crystal, symmetry, lab value, functional, incompressibility [GPa]
stibnite Sb2S3, Pnma, "bulk modulus = 27.2 GPa (300 K, synchrotron powder XRD)", "AM05, Reuss's bound, as under hydrostatic pressure", 15
Ni3Si, Pm-3m, -, BLYP, 180
braunite Mn7SiO12, -, -, revPBE, 155
Ni2SiO4 spinel, -, bulk modulus = 223 GPa (powder X-ray diffraction under hydrostatic pressure), DFT-LDA, 243
rhombohedral Bi2Te3, R-3m, "bulk modulus = 28.1 GPa (powder, equation-of-state fit below 3.2 GPa)", LAK, 21
gamma-CuBr, F-43m, "bulk modulus = 36.6 GPa (powder, high-pressure neutron diffraction)", rVV10, 46
PbFeO(BO3), Pnma, -, r2SCAN+D3, 73
brucite Mg(OH)2, P-3m1, bulk modulus = 39.6 GPa (brucite), DFT (PBE), 39
Mg2Pb, Fm-3m, bulk modulus = 38.6 GPa, "PBEsol, Reuss's bound at 300 K, on the crystal relaxed again in that", 35
Zr2InC MAX phase, P63/mmc, bulk modulus = 127 GPa (MAX phase), optB86b-vdW, 125
antifluorite Mg2Ge, -, bulk modulus = 54.6 GPa (Voigt average from measured stiffnesses), rVV10, 49
B4C, Cm, "B4C (R-3m): bulk modulus = 235 GPa (ambient, ultrasonic)", r2SCAN+rVV10, 248
NaVSi2O6, C2/c, "bulk modulus = 114.7 GPa (single crystal, single-crystal XRD in diamond-anvil cell to 11 GPa)", r2SCAN+D3, 126
Cu, -, bulk modulus = 137 GPa (fcc), vdW-DF-cx, 160
filled skutterudite PrRu4P12, -, "bulk modulus = 207 GPa (give or take 12, at room temperature, by x-ray diffraction under pressure, on a powder)", vdW-DF3-opt2, 168
niningerite (MgS), -, bulk modulus = 78.9 GPa, RPBE, 69
RhSb3, Im-3, bulk modulus = 95 GPa (skutterudite), "PET-MAD, Reuss's bound at 300 K, on a structure that the potential relaxed and DFT didn't", 87
Yb2Ti2O7, Fd-3m, bulk modulus = 219 GPa (high-pressure X-ray diffraction), revPBE+D3, 178
V2GeC, P63/mmc, bulk modulus = 165 GPa (MAX phase), "PET-MAD, Reuss's bound at 300 K, on a structure that the potential relaxed and DFT didn't", 137
strontianite (SrCO3), Pnma, bulk modulus = 64 GPa (Brillouin scattering), "HSEsol, Reuss's bound, as under hydrostatic pressure", 63
α-SnSe, -, "bulk modulus = 31.1 GPa (alpha-SnSe, GeS type, orthorhombic Pnma, synchrotron powder XRD in DAC)", r2SCAN+D3, 27
TmPO4, I41/amd, "bulk modulus = 144 GPa (zircon, 300 K, high-pressure XRD)", PBE0, 157
SrIn2As2, P63/mmc, -, "r2SCAN+rVV10, Reuss's bound at 300 K", 50
hexagonal La2O3, P-3m1, "bulk modulus = 113 GPa (powder, high-pressure equation of state)", "r2SCAN0, Reuss's bound, as under hydrostatic pressure", 121
pyrite-type PtSb2, -, -, OFR2, 120
Ca4Al6WO16, I-43m, Ca4Al6WO16 (sodalite type): bulk modulus = 59 GPa, r2SCANh, 90
magnesite (MgCO3), R-3c, "bulk modulus = 111 GPa (magnesite, single crystal, K0' = 4, high-pressure X-ray diffraction)", "RPBE, Reuss's bound, as under hydrostatic pressure", 88
Zr3Al, Pm-3m, -, HSE06+D3, 114
szomolnokite (FeSO4·H2O), C2/c, bulk modulus = 45 GPa (high-pressure diffraction), "revTPSS, Reuss's bound, as under hydrostatic pressure", 39
half-Heusler TiCoSb, -, -, DFT (r2SCAN), 154
TiOCl, Pmmn, "bulk modulus = 31 GPa (orthorhombic layered oxyhalide, ambient-pressure phase, 300 K, synchrotron x-ray powder diffraction)", "revPBE+D3, Reuss's bound, as under hydrostatic pressure", 35
AlTi4N3, P63/mmc, "bulk modulus = 216 GPa (powder, synchrotron X-ray diffraction in a diamond anvil cell to 55 GPa)", DFT (PBEsol), 213